DFT results

SG4 run on Zn3Pb2SeTe4 [I4mm] finished: density of states within about 0.2 eV of the Fermi level = 0.348 states/eV per atom
MACE-MPA-0 (machine-learned potential) run on AgRb5O2Te [P4/mmm] finished: volume = 34.8 Å³ per atom
PBEsol run on Cu6Co [C2/m] finished: density of states within about 0.2 eV of the Fermi level = 0.583 states/eV per atom, spin polarisation near the Fermi level = -41.72 %, largest spin moment on one atom = 1.421 μB
MACE-MPA-0 (machine-learned potential) run on ordered TiIn0.5Al0.5 [P4/mmm], -1.6% equibiaxial strain in (100) finished: volume = 17.2 Å³ per atom
vdW-DF2 run on Sc5Co4Pd [P4/mmm] finished: calculated band gap = 0.00 eV
HSE06+D3(BJ) run on C6H4ClNO [P21], P = 1 GPa finished: volume = 10.8 Å³ per atom
rev-vdW-DF2 run on ordered GaSCl0.5I0.5 [Pmm2] (remark: doubtful) finished: hole mass (harmonic mean over directions) = 0.476 m_e
HSE06 run on W2Ca6N6O [R-3], P = 3 GPa finished: calculated smallest direct gap = 2.447 eV, median energy of the optical transitions = 6.348 eV
HSE06+D3(BJ) run on C10H8BrN3O2 [P21/m], +2% (001) biaxial strain, out-of-plane dimension fixed finished: calculated smallest direct gap = 3.413 eV
WC run on Fe3CoAl4 [P4/mmm], at 8 GPa finished: density of states within about 0.2 eV of the Fermi level = 0.849 states/eV per atom, spin polarisation near the Fermi level = -63.12 %, largest spin moment on one atom = 0.701 μB
rev-vdW-DF2 run on sulfurous anhydride (SO2) [P21], P = 1.5 GPa finished: calculated smallest direct gap = 2.667 eV
SevenNet-l3i5 (machine-learned potential) run on calcium ruthenium trioxide (CaRuO3) [P63/mmc] finished: volume = 12.3 Å³ per atom; vs experiment: CaRuO3 (Pnma): volume = 11.29 Å³/atom (diffraction)